DFT results

Within DFT (PBE), ZnSiN2 (P3m1) is found to have a hole mass (harmonic mean over directions) of 0.589 m_e, a shear modulus (Hill average) of 91.46 GPa, a Young's modulus (Hill average) of 232.3 GPa, an elastic constant C11 of 300.8 GPa and an elastic constant C12 of 114.5 GPa.
Within MEAM (force field), alpha-Ti (P63/mmc) (remark: without LO-TO splitting) is found to have a highest zone-center phonon of 215 cm⁻¹.
Within PET-OMat-S+D3(BJ) (machine-learned potential), AlScY₂N₄ (R3m) is found to have an elastic constant C44 of 122.2 GPa.
Sn₃SiO₈ (P2) was studied in DFT (PBEsol) (remark: without LO-TO splitting), where its highest zone-center phonon equals 756 cm⁻¹.
Within r2SCAN meta-GGA, Pd₃PtSi₄ (Pm) (+1.2% equibiaxial strain in (010)) is found to have a density of states within about 0.2 eV of the Fermi level of 0.249 states/eV per atom, an energy relative to the unstrained cell of 2.886 meV/atom and a mean in-plane stress, positive in tension of 2.417 GPa.
V₂B₃ (Cmcm) (under +1.5% shear between [001] and [010]) was studied in DFT (PBE), where its mean distance to the nearest neighbour equals 1.941 Å, its shortest distance from V to its first shell of neighbours equals 2.211 Å and its longest distance from V to its first shell of neighbours equals 2.361 Å.
InSc₂Y₃N₆ (P3m1) (-1% equibiaxial strain in (0001)) was studied in DFT (PBE), where its strain normal to the (0001) plane equals 0.496 %.
Within DFT-LDA, CoNi2Mn (P2/m) is found to have a density of states within about 0.2 eV of the Fermi level of 1.619 states/eV per atom, a mean Fermi velocity of 2.173 10⁵ m/s, a spin polarisation near the Fermi level of 5.76 % and a largest spin moment on one atom of 1.912 μB.
Within DFT (PBEsol), La₂MgO₄ (I4/mmm) (+1.6% (001) biaxial strain, out-of-plane dimension fixed) is found to have a theoretical smallest direct gap of 2.613 eV.
Ni₈PdFe₂Mn (P4mm) (+1.5% strain applied along the [001] axis) was studied in DFT (PBEsol), where its density of states within about 0.4 eV of the Fermi level equals 0.849 states/eV per atom, its spin polarisation near the Fermi level equals -43.23 % and its largest spin moment on one atom equals 3.263 μB.
lutetium tantalate (LuTaO₄) (P4̄m2) was studied in MACE-MPA-0+D3(BJ) (machine-learned potential) (remark: without LO-TO splitting), where its highest zone-center phonon equals 676 cm⁻¹.
Within DFT (PBE), In₂Ti₃Zr₃C₂ (P4̄m2) (+2.25% equibiaxial strain in (001)) is found to have a lattice constant a of 4.524 Å, a lattice constant c of 8.715 Å, a density of 6.246 g/cm³, a mean distance to the nearest neighbour of 2.388 Å, a shortest distance from Zr to its first shell of neighbours of 2.257 Å and a longest distance from Zr to its first shell of neighbours of 2.262 Å.
MoNb₂Hf₂C₅ (R3̄m) (in the Ta₂Nb₂MoC₅ lattice) was studied in DFT-LDA, where its density of states within about 0.2 eV of the Fermi level equals 0.292 states/eV per atom.
Within rev-vdW-DF2, In₂TeSe (P4/mmm) (at 1.5 GPa) is found to have a volume of 25.6 Å³ per atom.
nickel oxide (NiO) (R3̄m) (-2% strain applied along the [112̄0] axis) was studied in PET-OMat-S (machine-learned potential), where its energy relative to the unstrained cell equals 2.729 meV/atom and its uniaxial stress, positive in tension equals -4.691 GPa.
Within rev-vdW-DF2, GeMoS₂Se₂ (Cm) is found to have a theoretical band gap of 0.00 eV.
Ba3Al2Si2 (Immm) (+2% biaxial strain in the (010) plane) was studied in PET-OMAD-S (machine-learned potential), where its energy relative to the unstrained cell equals 5.346 meV/atom and its mean in-plane stress, positive in tension equals 1.379 GPa.
KMn2As2 (I4/mmm) was studied in MACE-MPA-0 (machine-learned potential) (remark: not the ground state; without LO-TO splitting), where its highest zone-center phonon equals 265 cm⁻¹.
Within r2SCAN meta-GGA, LaSi2 (P6/mmm) (remark: doubtful: differences from other cells or methods may come from unequal k-meshes, smearings or other settings) is found to have a lowest optical phonon at the zone centre (negative if imaginary) of 70.05 cm⁻¹.
Within SCAN, Y3GaAs4 (P3m1) (at 8 GPa) is found to have a theoretical band gap of 0.25 eV.
CdSiSb₂ (P4/mmm) (in the CuSiSb₂ lattice) was studied in DFT (PBE), where its theoretical band gap equals 0.00 eV.
HgLa₄CaSe₈ (I4̄) was studied in PET-OMat-S (machine-learned potential), where its formation energy equals -1.71 eV per atom.
Ni4AgCuSn2 (P4/mmm) (-1% biaxial strain in the (100) plane) was studied in DFT (PBE), where its density of states within about 0.2 eV of the Fermi level equals 0.586 states/eV per atom, its energy relative to the unstrained cell equals 2.065 meV/atom and its mean in-plane stress, positive in tension equals -2.367 GPa.
TaZrSi (Ima2) was studied in MACE-MPA-0 (machine-learned potential), where its shear modulus (Hill average) equals 87.53 GPa, its Young's modulus (Hill average) equals 222.3 GPa, its Poisson's ratio (Hill average) equals 0.270, its longitudinal speed of sound in a polycrystal equals 5.446 km/s, its transverse speed of sound in a polycrystal equals 3.057 km/s and its elastic Debye temperature equals 388.3 K.
TiHfN (Cmmm) (+2.4% strain applied along the [010] axis) was studied in MACE-MPA-0 (machine-learned potential), where its volume equals 14.1 Å³ per atom.
In experiments on Ba2CoMoO6 (Fm-3m), the ordered moment is 2 μB (for Co, 4 K, neutron diffraction). Ba2CoMoO6 (P4/mmm) was studied in DFT (PBE), where its density of states within about 0.2 eV of the Fermi level equals 0.372 states/eV per atom, its spin polarisation near the Fermi level equals -58.88 % and its largest spin moment on one atom equals 2.324 μB.
Ge5Si7 (Pmm2) was studied in AM05, where its hole mass (harmonic mean over directions) equals 0.163 m_e.
Gd₃LaO₄Cl₄ (Amm2) was studied in PBE+U, where its formation energy equals -3.51 eV per atom.
Within r2SCAN meta-GGA, Pt3NiGeSi3 (Pm) (+0.8% biaxial strain in the (001) plane) is found to have a density of states within about 0.2 eV of the Fermi level of 0.269 states/eV per atom.
Within DFT (PBE), Ga₃PdSm (I4̄m2) is found to have a theoretical band gap of 0.00 eV.
Mo₃TiS₈ (P6̄m2) was studied in rev-vdW-DF2, where its volume equals 18.3 Å³ per atom.
Ti₂SiGe (Pmmm) (+2.4% equibiaxial strain in (100)) was studied in r2SCAN meta-GGA, where its theoretical band gap equals 0.00 eV.